compound, space group, theory, remark, result, expt.
CuO4Tc, #146, r2SCAN meta-GGA, -, calculated least direct gap 1.34 eV, -
SrIr2P2, P3221, GGA-PBE, -, calculated least direct gap 0.32 eV, -
Na4NiP4Pt, #12, HSE06 hybrid DFT, -, calculated least direct gap 0.78 eV, -
CrMoO4, #113, HSE06 hybrid DFT, -, calculated least direct gap 1.64 eV, -
ordered Ba0.5Ca0.5CO3, #146, HSE06 hybrid DFT, -, calculated least direct gap 6.61 eV; density 3.48 g/cm³, Ba0.5Ca0.5CO3 (alstonite): density = 3.71 g/cm³
Cu3S2Tl, #111, HSE06 hybrid DFT, -, calculated least direct gap 2.40 eV; density 4.83 g/cm³; energy above competing phases 79 meV/atom, -
Mg5Ni2O8, Immm, r2SCAN+U, -, calculated least direct gap 1.44 eV, -
Cs2MgHgF6, P63/mmc, HSEsol, -, calculated least direct gap 4.00 eV; calculated band gap with spin-orbit coupling 3.88 eV; density 5.90 g/cm³; energy above competing phases -4 meV/atom, -
fluorite-type CoF2, -, HSE06 hybrid DFT, -, calculated least direct gap 5.87 eV, -
BO4W, #141, r2SCANh, -, calculated least direct gap 2.17 eV; density 8.16 g/cm³, -
AlMn3O8Tl, #166, r2SCAN meta-GGA, -, calculated least direct gap 2.19 eV, -
Bi2ZnTiO6, P4mm, HSE06+D3, -, calculated least direct gap 4.11 eV; density 7.88 g/cm³; energy above competing phases 79 meV/atom, -
BiBr3O3Y2, #11, HSE06 hybrid DFT, -, calculated least direct gap 4.92 eV, -
Cs2KSmCl6, Fm-3m, HSE06 hybrid DFT, 4f levels left out, calculated least direct gap 6.53 eV, -
Ag3PS4, Pmn21, r2SCANh, -, calculated least direct gap 2.20 eV; density 4.66 g/cm³; energy above competing phases -23 meV/atom, "band gap = 2.43 eV (powder, diffuse reflectance)"
SrIF, P4/nmm, HSE06 hybrid DFT, -, calculated least direct gap 5.47 eV, -
(C2H3N)2(Br2), #12, HSE06+D3, -, calculated least direct gap 4.12 eV; density 2.06 g/cm³, -
CuKS, #62, HSE06 hybrid DFT, -, calculated least direct gap 2.98 eV, -
TlYSe2, R-3m, r2SCANh, -, calculated least direct gap 2.89 eV; density 6.44 g/cm³; energy above competing phases -47 meV/atom, TlYSe2 (monoclinic): density = 6.34 g/cm³ (X-ray)
Ba2AgIO6, Fm-3m, HSE06 hybrid DFT, -, calculated least direct gap 1.68 eV, -
zinc-blende ILi, -, HSE06 hybrid DFT, -, calculated least direct gap 5.47 eV, ILi (Fm-3m): band gap = 5.9 eV
CrVO4, Cc, HSE06+D3, -, calculated least direct gap 2.49 eV; density 4.71 g/cm³, -
O7P2Pd2, #12, r2SCAN meta-GGA, -, calculated least direct gap 1.51 eV, -
Ba8Hg2O7I2, C222, HSE06 hybrid DFT, -, calculated least direct gap 1.97 eV, -
TlZn2InF6, Fm-3m, PBE0, -, calculated least direct gap 4.58 eV; density 6.55 g/cm³; energy above competing phases 52 meV/atom, -
ClIrTe, #164, HSE06 hybrid DFT, -, calculated least direct gap 2.42 eV, -
Rb2MnGeCl6, Fm-3m, r2SCAN meta-GGA, -, calculated least direct gap 2.74 eV, -
BCsF4, #62, r2SCAN0, -, calculated least direct gap 11.37 eV; density 3.46 g/cm³; energy above competing phases -248 meV/atom, density = 3.305 g/cm³ (barite type)
FeK3O9Te2, #194, r2SCAN meta-GGA, -, calculated least direct gap 1.88 eV, -
F2Rb, #139, HSE06 hybrid DFT, -, calculated least direct gap 4.04 eV; density 3.04 g/cm³; energy above competing phases 56 meV/atom, -
HoLiSe2, #166, HSE06 hybrid DFT, 4f levels left out, calculated least direct gap 3.67 eV, -
Cl3NiTl, #194, r2SCAN+U, -, calculated least direct gap 3.32 eV, -